First-principles data

With r²SCAN, we obtain for CaAu2Zn (Cmcm) a total magnetic moment per atom of 0.00 μ_B/atom.
With r²SCAN, we obtain for LaNiZn (P-62m) a bulk modulus B of 74 GPa.
With GGA-PBE, we obtain for HgAu2I4 (I41/a) a total magnetic moment per atom of 0.00 μ_B/atom.
Calculations on FeCrO2(OH)2 (Fdd2) with r²SCAN yield a theoretical energy gap of 1.21 eV.
Calculations on SiH3F3·H2O (P21) with r2SCAN+D3 yield a theoretical energy gap of 7.00 eV.
With r²SCAN, we obtain for LuNi (I41/amd) a V/N of 18.5 A^3/atom.
With r²SCAN, we obtain for YMn2Ge2 (I4/mmm) a calculated density of 6.31 g cm⁻³, an energy above the lowest-energy combination of other phases of -82 meV atom⁻¹ and an E_coh of 4.26 eV/atom. Experiment gives YMn2Ge2 (I4/mmm) a density of 6.63 g/cm³ (ThCr2Si2 type, powder, 293 K, from lattice constants, neutron diffraction).
With r²SCAN, we obtain for Bi2O2Se (I4/mmm) a total magnetic moment per atom of 0.00 μ_B/atom.
With HSE, we obtain for Bi2HfO4F2 (I4/mmm) a theoretical minimum vertical gap between the valence and conduction bands of 4.57 eV, a calculated density of 9.78 g cm⁻³ and an energy above the lowest-energy combination of other phases of 35 meV atom⁻¹.
With r²SCAN, we obtain for NaLiTa2O6 (Pmn2_1) a calculated density of 7.17 g cm⁻³, an energy above the lowest-energy combination of other phases of 20 meV atom⁻¹ and an E_coh of 6.46 eV/atom.
Calculations on CaPd2AuAs (P4/nmm) with r²SCAN yield a V/N of 19.2 A^3/atom.
Calculations on anti-Ruddlesden–Popper Ba4As2O (I4/mmm) with r2SCAN+rVV10 yield a V/N of 32.5 A^3/atom.
With r²SCAN, we obtain for Cs2AuI7 (I4/mmm) a theoretical minimum vertical gap between the valence and conduction bands of 0.99 eV.
With GGA-PBE, we obtain for Y2Hf5O13 (C2) a calculated density of 8.65 g cm⁻³ and an E_coh of 7.51 eV/atom.
Calculations on AgBiTe2 (R-3m) with HSE yield a total magnetic moment per atom of 0.00 μ_B/atom.
With r2SCAN+U, we obtain for V2SiO4 (Fd-3m) a total magnetic moment per atom of 0.00 μ_B/atom.
Calculations on CsAl2I7 (I4_1md) with GGA-PBE yield a calculated density of 1.09 g cm⁻³, an energy above the lowest-energy combination of other phases of 27 meV atom⁻¹ and an E_coh of 2.55 eV/atom.
With GGA-PBE, we obtain for MgWO4 (C2/m) a theoretical minimum vertical gap between the valence and conduction bands of 4.80 eV. Experimentally, MgWO4 (wolframite, monoclinic, P2/c) has a band gap of 4.06 eV.
Calculations on Pb2TiSiO6 (Pmn21) with r²SCAN yield a heat of formation of -2.38 eV/atom.
Calculations on BaRh2Zn (R-3m) with r²SCAN yield a K0 of 100 GPa, a rigidity modulus of 29 GPa and an elastic modulus (E) of 79 GPa.
With r2SCAN+U, we obtain for ZnMoF6 (R-3) a heat of formation of -2.69 eV/atom.
With r2SCAN+rVV10, we obtain for SrEuAs2 (P-62m) a heat of formation of -1.32 eV/atom.
With r2SCAN+rVV10, we obtain for CaBi2Te4 (R-3m) a V/N of 34.9 A^3/atom.
With r²SCAN, we obtain for Ti2ReFe (Fm-3m) a total magnetic moment per atom of 0.15 μ_B/atom.
With DD-r2SCANH with spin-orbit coupling, we obtain for BaLuF5 (P4/mmm) a theoretical energy gap of 11.30 eV.
With r2SCAN+rVV10, we obtain for Ca3PdBr4 (P-3m1) a total magnetic moment per atom of 0.00 μ_B/atom.
With GGA-PBE, we obtain for LaCoSn (P4/nmm) a calculated density of 7.23 g cm⁻³, an energy above the lowest-energy combination of other phases of 82 meV atom⁻¹, an E_coh of 4.60 eV/atom and a density of states at the Fermi level of 1.00 per eV per atom.
Calculations on ThTi2H6 (R-3m) with GGA-PBEsol yield a total magnetic moment per atom of 0.00 μ_B/atom.
Calculations on BiBS3 (P6_3) with HSE yield a theoretical energy gap of 2.24 eV.
With r²SCAN, we obtain for Cu3Al(110) surface (I4/mmm) an E_surf of 1.84 J/m2.
Calculations on Sc2OsCu (Fm-3m) with r²SCAN yield a V/N of 16.6 A^3/atom.
With HSE, we obtain for KAs4O6F (P6mm) a theoretical minimum vertical gap between the valence and conduction bands of 4.22 eV.